Within PBE, Cd$_2$HgTe$_3$ (P3m1, No. 156) is found to have a bulk modulus K of 35 GPa.
Experimentally, InN (F-43m) has a highest zone-centre phonon of 457 cm⁻¹ (film, Raman scattering). Within SevenNet-l3i5 (machine-learned potential), rock-salt InN (Fm-3m) (remark: without LO-TO splitting) is found to have a highest-frequency Γ mode without LO–TO splitting of 263 cm-1.